Task: estimate the revPBE result for tetragonal CsPb2Br5 (I4/mcm).
Answer: bulk modulus B_0 7 GPa
Experiment gives it a bulk modulus of 11.5 GPa (tetragonal layered, high-pressure diffraction).

Task: estimate the SCAN result for orthorhombic CrAg₂O₄.
Answer: E_form -1.17 eV per atom
Measurements on it find a formation enthalpy of -731.5 kJ/mol (298 K, Barin's thermochemical tables).

Q: What does BLYP give for Ti₅BaO₁₁ (P2₁/c, monoclinic)?
A: The clamped-ion dielectric permittivity ε(∞) is 5.72.

Task: estimate the rev-vdW-DF2 result for α-Co₂SiO₄.
Answer: spin moment of cobalt 2.43 μB
In the lab, it shows an ordered moment of 3.9 μB (for Co, 4.2 K, Co1 (4a) site, neutron diffraction).

Task: estimate the r²SCANh result for YAl2 (Fd-3m).
Answer: C33 194 GPa, C44 65.3 GPa and C66 65.3 GPa

Q: What does B3LYP give for orthorhombic perovskite PbSrO₃?
A: The volume is 15.1 A^3/atom.
As measured, PbSrO3 (Pnma) has a volume of 14.54 Å³/atom (diffraction).

Q: What does BLYP give for Be2SiO4 (R-3)?
A: The clamped-ion dielectric permittivity ε(∞) is 2.82.

Q: What does B3LYP give for marcasite-type OsAs₂?
A: The E_form is -0.24 eV per atom.

Task: estimate the PET-OMAD, Reuss's bound at 300 K, on a structure that the potential relaxed and DFT didn't result for perovskite SnCaO₃.
Answer: bulk modulus B_0 145 GPa
Experimentally, it has a bulk modulus of 162.6 GPa (single crystal, single-crystal X-ray diffraction under pressure).

Q: What does BLYP give for C15 ZrZn2 (Fd-3m)?
A: The volume is 17.7 A^3/atom.
As measured, it has a volume of 16.86 Å³/atom (diffraction).

Q: What does r²SCAN+D3 give for beryllonite (BeNaPO₄) (remark: of the electrons alone, at long wavelengths)?
A: The index of refraction (n) is 1.56 and the optical birefringence is 0.0104.
As measured, BeNaPO4 (P21/c) has a refractive index of 1.558 (beryllonite, at 589 nm, monoclinic mineral) and a size of the birefringence of 0.009 (beryllonite, single crystal, at 589 nm).

Task: estimate the rVV10 result for cyclohexasulfur (S).
Answer: volume 23.3 A^3/atom
In experiments on it, the volume is 24.10 Å³/atom (diffraction).

Task: estimate the r²SCAN+D3 result for TaNi3 (P21/m).
Answer: unit cell dimension a 4.478 Å, b lattice parameter 5.049 Å, lattice parameter c 8.522 Å and unit cell parameter beta 100.86 degrees
As measured, it has a = 4.532, b = 5.125, c = 8.632 Å (quoted cell, on the paper's own axes).

Q: What does r2SCAN give for NaSi₃BO₈ (P1̄, triclinic)?
A: The E_form is -2.86 eV per atom.

Q: What does PBEsol give for modified-fluorite RuO₂?
A: The unit cell dimension a is 4.817 Å.
When it is measured, a = 4.859 Å (time-of-flight neutron powder diffraction).

Task: estimate the PBEsol result for K2Hg3Sn2S8 (Aea2).
Answer: volume 27.3 A^3/atom
When it is measured, the volume is 27.20 Å³/atom (293 K, diffraction).

Q: What does revTPSS give for B2 AgSc (Pm3̄m, cubic)?
A: The volume is 19.6 A^3/atom.
Experimentally, AgSc (Pm-3m) has a volume of 19.86 Å³/atom (diffraction).

Task: estimate the G0W0@r²SCAN+U with spin-orbit coupling result for rock-salt MnO (Fm-3m) (on the r2SCAN+U structure).
Answer: computed energy band gap 3.10 eV
Experiment gives it a band gap of 3.6 eV (298 K).

Task: estimate the r²SCAN0 result for MgCr2O4 (Cmcm).
Answer: spin moment of chromium 2.42 μB
Experiment gives MgCr2O4 (I41/amd) an ordered moment of 2.08 μB (for Cr, neutron diffraction).

Task: estimate the r²SCAN0 result for YB₆ (Pm3̄m, cubic).
Answer: effective isotropic shear modulus μ 82.1 GPa, E (polycrystalline average) 215 GPa, orientation-averaged Poisson's ratio 0.307, C11 497 GPa, C12 29.6 GPa and C13 29.6 GPa
Experimentally, it has a Young's modulus of 383 GPa.

Q: What does revTPSS give for delafossite CrCuO₂?
A: The unit cell dimension a is 2.928 Å and the lattice parameter c is 17.342 Å.
Measurements on it find a = 2.97, c = 17.09 Å (3-layer polytype, powder).

Q: What does PBEsol-1/2 give for K3CdB5O10 (P21/c) (on the r2SCAN structure)?
A: The computed minimum direct band gap is 6.35 eV.

Task: estimate the rev-vdW-DF2 result for CdSr₂Ge₂OS₆ (P4̄2₁m, tetragonal).
Answer: E_form -1.29 eV per atom

Q: What does MS2 give for Li2O (Fm-3m)?
A: The unit cell dimension a is 4.554 Å.
In the lab, it shows a = 4.63 Å (cF12).

Task: estimate the r²SCAN0 result for berndtite (SnS₂) (P3̄m1, trigonal).
Answer: ε_s 11.4
When it is measured, the static permittivity is 6.2 (along c, infrared reflectivity).

Q: What does revPBE give for ilmenite BiNaO₃ (R3̄, rhombohedral)?
A: The E_form is -1.04 eV per atom.

Q: What does LAK give for Sn₃Y₅ (P6₃/mcm, hexagonal)?
A: The E_form is -0.73 eV per atom.
Measurements on it find a formation enthalpy of -582.4 kJ/mol (calorimetry).

Task: estimate the r²SCANh result for La4Cu6MnS10 (P-1).
Answer: computed minimum direct band gap 2.44 eV

Task: estimate the HSE06+D3 result for GdB₆ (Pm3̄m, cubic).
Answer: C33 517 GPa, C44 57.3 GPa and C66 57.3 GPa
In the lab, it shows a C44 of 42 GPa (single crystal, 200 K, ultrasonic).

Task: estimate the HSE06 result for Ca2Ge (Pnma) (on the r2SCAN structure).
Answer: computed minimum direct band gap 0.74 eV

Task: estimate the MS2 result for cubic Li₂S.
Answer: E_form -1.47 eV per atom
Measurements on it find a formation enthalpy of -441 kJ/mol (298 K).

Q: What does B3LYP give for chiolite (Al₃Na₅F₁₄)?
A: The E_form is -3.55 eV per atom.
Experiment gives it a formation enthalpy of -7580 kJ/mol (298 K, thermochemical tables).